DFT results

[EAM (force field)] WMo (Cmmm), +2% biaxial strain in the (001) plane: volume = 16.1 Å³ per atom
[vdW-DF2] AgGaTe2 (I-42d): volume = 35.6 Å³ per atom [measured: volume 29.51 Å³/atom (diffraction)]
[PET-OMAD-S (machine-learned potential)] ordered Ta1.5Nb0.5O5 (Pmm2), +1% biaxial strain in the (100) plane: volume = 12.6 Å³ per atom
[optB88-vdW] Hg6ZnSeTe6 (R3m): volume = 34.7 Å³ per atom
[PET-MAD-S 1.6 (machine-learned potential)] Zr3WMo2N6 (P3m1), at 20 GPa: volume = 10.5 Å³ per atom
[DFT-PBE] ordered Hf0.75Zr0.25S2 (Pmm2): volume = 20.5 Å³ per atom
[DFT-PBEsol] PtNi7Ge7Si (Cm), -0.8% biaxial strain in the (001) plane: volume = 13.3 Å³ per atom
[DFT-PBEsol] TeSO6 (R-3), at 4.5 GPa: volume = 9.3 Å³ per atom
[MS2] Sc2InN3 (P-3m1), at 4.5 GPa: volume = 11.6 Å³ per atom
[DFT-PBEsol] rosiaite-type CaSb2O6, +0.75% uniaxial strain along [1-100]: volume = 13.5 Å³ per atom [measured: unstrained CaSb2O6 (P-31m): volume 13.27 Å³/atom (294 K, diffraction)]
[DFT (LDA)] cubic GeTe: volume = 26.0 Å³ per atom [measured: volume 27.16 Å³/atom (diffraction)]
[SevenNet-0 (machine-learned potential)] MgZnSn2O6 (R3), at 2 GPa: volume = 11.7 Å³ per atom
[DFT-PBEsol] ordered Cs0.5Li0.5HO (Pm): volume = 15.1 Å³ per atom
[SevenNet-l3i5 (machine-learned potential)] Al7P4As2Sb (Cm): volume = 22.7 Å³ per atom
[MACE-MPA-0 (machine-learned potential)] ErCo4Si (P-6m2): volume = 13.6 Å³ per atom
[DFT-PBE] ScPb2TaS6 (Fm-3m): volume = 23.6 Å³ per atom